Simulation summary

With PET-OMat-S (machine-learned potential), we obtain for SrCaO2 (space group R-3m) (-4.5% biaxial strain in the (11-20) plane) a mean κ_lat (T = 300 K) of 9.249 W/(m·K), a basal-plane (⊥ c) lattice thermal conductivity at T = 300 K of 9.325 W/(m·K), a lattice thermal conductivity parallel to c (300 K) of 9.098 W/(m·K) and a directionally averaged lattice thermal conductivity at 300 K without isotope scattering of 9.317 W/(m·K).
Calculations on CdZn3S4 (space group P-43m) with PET-OMat-S (machine-learned potential) yield a mean κ_lat (T = 300 K) of 14.08 W/(m·K) and a directionally averaged lattice thermal conductivity at 300 K without isotope scattering of 14.87 W/(m·K).
With PBEsol, we obtain for Mg3Se2Te (space group I-4m2) (remark: doubtful) a mean κ_lat (T = 300 K) of 8.132 W/(m·K) and a directionally averaged lattice thermal conductivity at 300 K without isotope scattering of 8.488 W/(m·K).
Calculations on MgZnO2 (space group Cmmm) (at 4.5 GPa) with PBEsol yield a mean κ_lat (T = 300 K) of 23.01 W/(m·K) and a directionally averaged lattice thermal conductivity at 300 K without isotope scattering of 24.37 W/(m·K).
With PET-MAD-S 1.6 (machine-learned potential), we obtain for InAlPSb (space group R3m) (-2.4% biaxial strain in the (0001) plane) a mean κ_lat (T = 300 K) of 12.55 W/(m·K), a basal-plane (⊥ c) lattice thermal conductivity at T = 300 K of 14.14 W/(m·K), a lattice thermal conductivity parallel to c (300 K) of 9.368 W/(m·K) and a directionally averaged lattice thermal conductivity at 300 K without isotope scattering of 12.59 W/(m·K).
With PET-OMat-S (machine-learned potential), we obtain for Mg2SSe (space group P3m1) a mean κ_lat (T = 300 K) of 15.67 W/(m·K), a basal-plane (⊥ c) lattice thermal conductivity at T = 300 K of 16.87 W/(m·K), a lattice thermal conductivity parallel to c (300 K) of 13.26 W/(m·K) and a directionally averaged lattice thermal conductivity at 300 K without isotope scattering of 16.60 W/(m·K).
When unstrained ZnS (F-43m) is measured, the thermal conductivity is 27 W/(m K) (m-ZnS grade). When unstrained ZnS (sphalerite, F-43m) is measured, the thermal conductivity is 26.6 W/(m K) (single crystal, 273 K). When unstrained ZnS (wurtzite, P63mc) is measured, the thermal conductivity is 27 W/(m K) (in the basal plane). With r²SCAN, we obtain for wurtzite ZnS (-1% biaxial strain in the (10-10) plane) a mean κ_lat (T = 300 K) of 37.93 W/(m·K), a basal-plane (⊥ c) lattice thermal conductivity at T = 300 K of 38.01 W/(m·K), a lattice thermal conductivity parallel to c (300 K) of 37.78 W/(m·K) and a directionally averaged lattice thermal conductivity at 300 K without isotope scattering of 42.63 W/(m·K).
Calculations on α-AgGaO2 with PET-OMAD-S+D3(BJ) (machine-learned potential) yield a mean κ_lat (T = 300 K) of 24.36 W/(m·K), a basal-plane (⊥ c) lattice thermal conductivity at T = 300 K of 21.68 W/(m·K), a lattice thermal conductivity parallel to c (300 K) of 29.72 W/(m·K) and a directionally averaged lattice thermal conductivity at 300 K without isotope scattering of 24.73 W/(m·K).
With PET-OMat-S (machine-learned potential), we obtain for SnGeSeTe (space group R3m) (at 1.5 GPa) a mean κ_lat (T = 300 K) of 2.091 W/(m·K), a basal-plane (⊥ c) lattice thermal conductivity at T = 300 K of 2.205 W/(m·K), a lattice thermal conductivity parallel to c (300 K) of 1.864 W/(m·K) and a directionally averaged lattice thermal conductivity at 300 K without isotope scattering of 2.117 W/(m·K).
Calculations on LaSF (space group R-3m) with PET-MAD-S 1.6 (machine-learned potential) yield a mean κ_lat (T = 300 K) of 3.333 W/(m·K), a basal-plane (⊥ c) lattice thermal conductivity at T = 300 K of 3.492 W/(m·K), a lattice thermal conductivity parallel to c (300 K) of 3.016 W/(m·K) and a directionally averaged lattice thermal conductivity at 300 K without isotope scattering of 3.336 W/(m·K).
Experimentally, unstrained CdF2 (Fm-3m) has a thermal conductivity of 4.3 W/(m K) (300 K) and a thermal conductivity of 4.4 W/(m K) (300 K, steady-state longitudinal heat flow). With PET-MAD-S 1.6 (machine-learned potential), we obtain for cubic CdF2 (-0.75% uniaxial strain along [111]) a mean κ_lat (T = 300 K) of 4.678 W/(m·K), a basal-plane (⊥ c) lattice thermal conductivity at T = 300 K of 4.515 W/(m·K), a lattice thermal conductivity parallel to c (300 K) of 5.005 W/(m·K) and a directionally averaged lattice thermal conductivity at 300 K without isotope scattering of 4.694 W/(m·K).
Calculations on LiTiRhGe (space group F-43m) with r²SCAN (remark: doubtful: two programs disagree under PBEsol) yield a mean κ_lat (T = 300 K) of 20.01 W/(m·K) and a directionally averaged lattice thermal conductivity at 300 K without isotope scattering of 21.32 W/(m·K).
Calculations on zinc blende SnC with r²SCAN yield a mean κ_lat (T = 300 K) of 158.6 W/(m·K) and a directionally averaged lattice thermal conductivity at 300 K without isotope scattering of 346.6 W/(m·K).
Experiment gives unstrained AlAs (F-43m) a thermal conductivity of 0.91 W/(cm K). Calculations on zinc-blende AlAs (space group F-43m) (-0.75% biaxial strain in the (110) plane) with PET-OMat-S (machine-learned potential) yield a mean κ_lat (T = 300 K) of 75.92 W/(m·K) and a directionally averaged lattice thermal conductivity at 300 K without isotope scattering of 75.92 W/(m·K).
With PET-OMat-S (machine-learned potential), we obtain for InAl3As4 (space group Amm2) a mean κ_lat (T = 300 K) of 22.54 W/(m·K) and a directionally averaged lattice thermal conductivity at 300 K without isotope scattering of 22.58 W/(m·K).
When SnS2 (P-3m1) is measured, the thermal conductivity is 3.45 W/(m K) (nanostructure, 16 nm, in the basal plane, 295 K, microfabricated thermoelectric measurement platform). Calculations on 2H-SnS2 (space group P-3m1) with PET-MAD-S 1.6+D3(BJ) (machine-learned potential) yield a mean κ_lat (T = 300 K) of 10.49 W/(m·K), a basal-plane (⊥ c) lattice thermal conductivity at T = 300 K of 14.76 W/(m·K), a lattice thermal conductivity parallel to c (300 K) of 1.949 W/(m·K) and a directionally averaged lattice thermal conductivity at 300 K without isotope scattering of 10.73 W/(m·K).
With PET-OMat-S (machine-learned potential), we obtain for GaAl3N4 (space group P-43m) (at 20 GPa) a mean κ_lat (T = 300 K) of 161.3 W/(m·K) and a directionally averaged lattice thermal conductivity at 300 K without isotope scattering of 173.7 W/(m·K).
With PET-MAD-S 1.6 (machine-learned potential), we obtain for KNa2Sb (space group Fm-3m) (+1.6% biaxial strain in the (001) plane) a mean κ_lat (T = 300 K) of 1.239 W/(m·K), a basal-plane (⊥ c) lattice thermal conductivity at T = 300 K of 1.223 W/(m·K), a lattice thermal conductivity parallel to c (300 K) of 1.271 W/(m·K) and a directionally averaged lattice thermal conductivity at 300 K without isotope scattering of 1.241 W/(m·K).
Calculations on NaMgAs (space group R-3m) with PET-MAD-S 1.6 (machine-learned potential) yield a mean κ_lat (T = 300 K) of 4.995 W/(m·K), a basal-plane (⊥ c) lattice thermal conductivity at T = 300 K of 5.778 W/(m·K), a lattice thermal conductivity parallel to c (300 K) of 3.431 W/(m·K) and a directionally averaged lattice thermal conductivity at 300 K without isotope scattering of 5.023 W/(m·K).
Calculations on Al3P2As (space group Imm2) (at 3 GPa) with PET-OMat-S (machine-learned potential) yield a mean κ_lat (T = 300 K) of 43.34 W/(m·K) and a directionally averaged lattice thermal conductivity at 300 K without isotope scattering of 43.34 W/(m·K).
Calculations on Mg2SiGeO6 (space group C2/m) with PET-MAD-S 1.6 (machine-learned potential) yield a mean κ_lat (T = 300 K) of 9.701 W/(m·K) and a directionally averaged lattice thermal conductivity at 300 K without isotope scattering of 9.825 W/(m·K).
Calculations on TlLaF4 (space group P4/mmm) with PET-MAD-S 1.6 (machine-learned potential) yield a mean κ_lat (T = 300 K) of 1.950 W/(m·K), a basal-plane (⊥ c) lattice thermal conductivity at T = 300 K of 2.234 W/(m·K), a lattice thermal conductivity parallel to c (300 K) of 1.382 W/(m·K) and a directionally averaged lattice thermal conductivity at 300 K without isotope scattering of 1.950 W/(m·K).
Calculations on GaAl2As3 (space group P63mc) with PET-OMat-S (machine-learned potential) yield a mean κ_lat (T = 300 K) of 32.31 W/(m·K), a basal-plane (⊥ c) lattice thermal conductivity at T = 300 K of 35.63 W/(m·K), a lattice thermal conductivity parallel to c (300 K) of 25.67 W/(m·K) and a directionally averaged lattice thermal conductivity at 300 K without isotope scattering of 32.65 W/(m·K).
With PET-OMAD-S (machine-learned potential), we obtain for orthorhombic InVO4 a mean κ_lat (T = 300 K) of 9.955 W/(m·K) and a directionally averaged lattice thermal conductivity at 300 K without isotope scattering of 9.967 W/(m·K).